cubic BaZrO3 (Pm-3m), started as P4mm
functional: LDA
remark: doubtful: it includes the strain energy of another functional's geometry
heat of formation: -3.82 eV/atom
experimental value: formation enthalpy -1780 kJ/mol (298 K, Barin's thermochemical tables)

NbCrS$_{4}$ (P$\bar{6}$m2), under biaxial strain of -0.5% in the (0001) plane
functional: revTPSS
remark: doubtful
electronic density of states near the Fermi level (within about 0.2 eV): 0.455 states/eV per atom

W$_{2}$SSe$_{3}$ (C2/m), biaxially strained by +3% in the (100) plane, cell otherwise fixed
functional: PBE+D3(BJ)
calculated electronic band gap: 0.73 eV

3R-MoSe$_{2}$, biaxially strained by +2% in the (0001) plane, cell otherwise fixed
functional: GFN1-xTB (tight binding)
remark: doubtful: it relaxed to a cell whose proportions differ from the given one's by over 8%
calculated electronic band gap: 0.79 eV
experimental value: MoSe2 (R3m): optical gap 1.54 eV (nanostructure, 1 layer, photoluminescence)

TiTaC2 (P4/mmm)
functional: PET-OMat-S (machine-learned potential)
min. optical phonon freq. at Γ (imag. as negative): 234.6 cm-1

Zn4SeTe3 (P3m1)
functional: PET-OMAD-S (machine-learned potential)
C$_{44}$: 20.03 GPa
Poisson's ratio (Voigt–Reuss–Hill average): 0.295
longitudinal wave speed c$_{L}$ in a polycrystal: 3.825 km s⁻¹
polycrystalline shear wave velocity: 2.063 km s⁻¹
elastic Debye temperature θ$_{D}$: 229.6 K

PtWTi$_{2}$Si$_{4}$ (Pm)
functional: PET-OMat-S (machine-learned potential)
heat of formation: -0.42 eV/atom

SnVS$_{4}$ (P3m1), biaxially strained by -2.25% in the (0001) plane, cell otherwise fixed
functional: MACE-MPA-0+D3(BJ) (machine-learned potential)
energy difference ΔE with respect to the unstrained lattice: 10.91 meV/atom
⟨σ$_{∥}$⟩ (tension positive): -4.206 GPa